When F6MoNaTl2 in Fm-3m is calculated with DFT-r2SCAN, the magnetic moment per atom is 0.30 μ_B/atom.

When Cs2KPbF6 in Fm-3m is calculated with DFT-r2SCAN, the formation energy is -2.72 eV atom⁻¹.

When RhZn13 in C2/m is calculated with DFT-r2SCAN, the formation energy is -0.14 eV atom⁻¹.

When Br7La8Ni4 in C2/m is calculated with DFT-r2SCAN (remark: the magnetic order is undecided), the magnetic moment per atom is 0.00 μ_B/atom.

When FeO4Sb in Cmm2 is calculated with r2SCAN+U (remark: the magnetic order is undecided), the magnetic moment per atom is 0.28 μ_B/atom.

When RhSiY4 in P4/mcc is calculated with DFT-r2SCAN, the magnetic moment per atom is 0.28 μ_B/atom.

When Ta4CPS in R-3m is calculated with r2SCAN+rVV10, the magnetic moment per atom is 0.00 μ_B/atom.

We ran DFT-PBE on Hf2N2O in P-3m1 and found that its volume per atom is 12.1 Å3/atom.

We ran DFT-r2SCAN on Sr2BiFeO6 in P21/c and found that its density ρ is 6.73 g cm⁻³, its decomposition energy ΔE_d (compound minus competing phases) is 22 meV per atom and its atomisation energy per atom is 4.88 eV atom⁻¹.

We ran DFT-r2SCAN on CrO4Zn in Fd-3m and found that its magnetic moment per atom is 0.00 μ_B/atom.

We ran DFT-HSE06 on F7RbSc2 in I4/mmm and found that its calculated direct gap E_g^dir is 7.90 eV.

In experiments on NaO (P-62m), the volume is 12.40 Å³/atom (diffraction). We ran DFT-PBE on NaO in P-62m and found that its volume per atom is 12.8 Å3/atom.

We ran DFT-PBE on MoPt3 in Pm-3m and found that its highest magnetic moment on any atom is 1.32 μ_B, its J_s is 0.35 T, its Fermi-level spin polarization magnitude is 49 % and its E(lowest non-FM order) − E(FM) is 32 meV per magnetic atom.

We ran DFT-HSE06 on Fr4TlIBr4 in R3m and found that its calculated band gap is 4.55 eV.

We ran DFT-r2SCAN on Na2TiSbO5F in Pc and found that its compression modulus is 133 GPa.

When Tl3CdSbO5 in P-1 is calculated with r2SCAN+rVV10, the decomposition energy ΔE_d (compound minus competing phases) is 42 meV per atom.

We ran r2SCAN+rVV10 on AsCrNa in P4/nmm and found that its magnetic moment per atom is 0.00 μ_B/atom.

We ran DFT-HSE06 on HSBr in P21 and found that its calculated direct gap E_g^dir is 3.36 eV.

We ran r2SCAN+U on Co2Cs2O5 in C2/m and found that its decomposition energy ΔE_d (compound minus competing phases) is 67 meV per atom.

We ran r2SCAN+rVV10 on Be2MnP2 in I-42d and found that its rigidity modulus is 68 GPa and its Young's modulus of elasticity is 159 GPa.

When BaCdO8S2 in R-3m is calculated with DFT-HSE06, the calculated band gap is 5.37 eV.

When CoS in F-43m is calculated with DFT-r2SCAN, the magnetic moment per atom is 0.00 μ_B/atom.

We ran r2SCAN+U+rVV10 on VMoCl6 in P-62m and found that its formation energy is -1.36 eV atom⁻¹.

We ran DFT-r2SCAN on GeRhZr in Pnma and found that its magnetic moment per atom is 0.00 μ_B/atom.